Formula & Symmetry & Case & Theory & Remark & Result & measured \\
\hline
CrTaO4 & Pmn21 & spins alternating (001) planes & PBEsol & - & mean atomic volume 11.6 Å³ per atom & - \\
Eu1 O6 Sr1 Ti2 & Fm$\bar{3}$m & external pressure of 12 GPa & PBEsol & - & DOS at the Fermi level 0.400 states/eV per atom; spin polarization near the Fermi level 64.21 %; maximum site-projected spin moment 6.457 μB & - \\
ZrSi2O6 & C222 & at 2 GPa & HSE06@PBE & - & computed direct gap E$_{g}$,dir 7.052 eV & - \\
LiH & Fm-3m & +1% biaxial strain in the (001) plane & PBEsol & - & ε(0) 14.5 & unstrained LiH (Fm-3m): static permittivity = 12.9 \\
La1 O8 Ta2 Y1 & P2 & +1.6% [001] uniaxial strain & SevenNet-l3i5+D3(BJ) (machine-learned potential) & - & mean atomic volume 13.2 Å³ per atom & - \\
Al1 In1 N3 Sc1 & P3m1 & - & mBJ & - & directional harmonic mean hole mass ⟨1/m$_{h}$*⟩⁻¹ 0.790 m₀ & - \\
O3 Pb1 Ti1 & Amm2 & - & PBEsol & - & ε(0) 201.5 & O3 Pb1 Ti1 (phase not stated): static permittivity = 200 (approximate, ceramic with O3 Pb1 Ti1 main phase) \\
Sr2PbZrO6 & Fm-3m & at 7.5 GPa & PBEsol & - & computed E$_{gap}$ 3.15 eV & - \\
beta-NaHSO$_{4}$ & - & shear strain of +3.6% between the [100] and [010] directions & SCAN & - & computed E$_{gap}$ 6.43 eV & - \\
Mn1 Sb2 W1 & P$\bar{3}$m1 & - & PBE & - & magnetization M 0.79 μB/atom & - \\
Co1 Mo1 W2 & Fm$\bar{3}$m & -0.8% [111] uniaxial strain & EAM (force field) & - & strain energy E$_{s}$ 0.981 meV per atom; uniaxial tensile stress (negative in compression) -2.636 GPa & - \\
Ga2TeSe & - & sheet, +1.5% uniaxial strain along a shortest lattice vector & PET-OMat-S+D3(BJ) (machine-learned potential) & - & min. optical phonon freq. at Γ (imag. as negative) 45.43 cm^-1 & - \\
Gd1 N2 Y1 & P$\bar{6}$m2 & external pressure of 15 GPa & PBEsol & - & lattice constant a 3.884 angstrom; unit cell dimension c 4.776 angstrom; ρ$_{calc}$ 7.297 g cm⁻³; mean NN distance 2.242 angstrom; minimum distance from N to its nearest neighbors 2.242 angstrom; distance from N to its farthest first-shell neighbor 2.388 angstrom & - \\
inverse perovskite LiBaF$_{3}$ & - & - & LDA & without LO-TO splitting & highest Γ-point phonon frequency 405 cm^-1 & - \\
Co1 Fe2 Ni1 & P4/mmm & +0.5% (001) biaxial strain & MACE-MPA-0 (machine-learned potential) & - & mean atomic volume 11.7 Å³ per atom & - \\
ordered AlSe$_{0.75}$S$_{0.25}$ & P3m1 & - & LDA & without LO-TO splitting & highest Γ-point phonon frequency 478 cm^-1 & - \\